{"formula": "Ir₅Bi", "sg": "P2₁/m", "xc": "r2SCAN meta-GGA", "net spin moment [μ_B/atom]": 0.00}
{"formula": "MoFe₃Al₈", "sg": "P4/mmm", "xc": "r2SCAN meta-GGA", "net spin moment [μ_B/atom]": 0.00}
{"formula": "BiTeS4", "sg": "P1", "xc": "r²SCAN+rVV10", "theoretical E_g^dir [eV]": 0.95}
{"formula": "SiI₄", "sg": "Pbcn", "xc": "r2SCAN meta-GGA", "net spin moment [μ_B/atom]": 0.00}
{"formula": "SrGeO₂", "sg": "Cmcm", "xc": "r2SCAN meta-GGA", "ΔE_f [eV atom⁻¹]": -2.15}
{"formula": "AgGeF₃", "sg": "P1", "xc": "r2SCAN meta-GGA", "mass density [g/cm³]": 5.44, "energy above the convex hull of competing phases [meV per atom]": 37, "cohesive energy E_c [eV atom⁻¹]": 3.79, "DOS at E_F [per eV per atom]": 0.05}
{"formula": "Bi", "sg": "P3̄m1", "xc": "r²SCAN+rVV10", "volume [Å^3/atom]": 38.0, "measured": "Bi (R-3m): volume 35.38 Å³/atom (diffraction)"}
{"formula": "LiCaCuGeSe₄", "sg": "I4̄", "xc": "r2SCAN meta-GGA", "K_0 [GPa]": 29}
{"formula": "Zr₂Zn₂Sn", "sg": "Pmmm", "xc": "r2SCAN meta-GGA", "volume [Å^3/atom]": 19.0}
{"formula": "TiBO₃", "sg": "C2/c", "xc": "r2SCAN meta-GGA", "remark": "not an altermagnet", "current spin polarization along the optimal direction [%]": 0.00, "largest altermagnetic band splitting [eV]": 0.00, "average altermagnetic spin splitting [eV]": 0.000}
{"formula": "Co₂HfGe", "sg": "Fm3̄m", "xc": "r2SCAN meta-GGA", "mass density [g/cm³]": 11.36, "cohesive energy E_c [eV atom⁻¹]": 5.36, "DOS at E_F [per eV per atom]": 0.17}
{"formula": "LiNiAl2O4", "sg": "C2/m", "xc": "r²SCAN+U", "ΔE_f [eV atom⁻¹]": -2.62}
{"formula": "NiCoScF₇", "sg": "P2₁2₁2", "xc": "r²SCAN+U", "ΔE_f [eV atom⁻¹]": -3.09}
{"formula": "Sn₂NbSiS₆", "sg": "C2", "xc": "r²SCAN+rVV10", "net spin moment [μ_B/atom]": 0.00}
{"formula": "InAlSe2S", "sg": "Cmc21", "xc": "r²SCAN+rVV10", "volume [Å^3/atom]": 24.6}
{"formula": "SrZnO", "sg": "C2/m", "xc": "r2SCAN meta-GGA", "volume [Å^3/atom]": 16.4}
{"formula": "WOCl3", "sg": "P-421m", "xc": "r²SCAN+U+rVV10", "K_0 [GPa]": 20}
{"formula": "Ni₂WO₅", "sg": "P1̄", "xc": "r²SCAN+rVV10", "theoretical band gap E_g [eV]": 1.89}
{"formula": "Ca₃AlAs₃", "sg": "P6₃/m", "xc": "G0W0 with spin-orbit coupling", "theoretical band gap E_g [eV]": 1.91}
{"formula": "Pt3P4", "sg": "P-1", "xc": "r²SCAN+rVV10", "volume [Å^3/atom]": 15.7}
{"formula": "LiBa₆Ru₂Nb₈O₃₀", "sg": "Amm2", "xc": "r2SCAN meta-GGA", "mass density [g/cm³]": 5.89, "energy above the convex hull of competing phases [meV per atom]": 35, "cohesive energy E_c [eV atom⁻¹]": 6.33, "DOS at E_F [per eV per atom]": 0.06}
{"formula": "AgInS₂", "sg": "P3m1", "xc": "r2SCAN meta-GGA", "modulus of rigidity (G) [GPa]": 17, "E-modulus [GPa]": 47}
{"formula": "ordered Ba₀.₅Ca₀.₅S", "sg": "Pnma", "xc": "r2SCAN meta-GGA", "volume [Å^3/atom]": 28.4}
{"formula": "Nb₈Fe₇IrSb₈", "sg": "Imm2", "xc": "r2SCAN meta-GGA", "modulus of rigidity (G) [GPa]": 67, "E-modulus [GPa]": 175}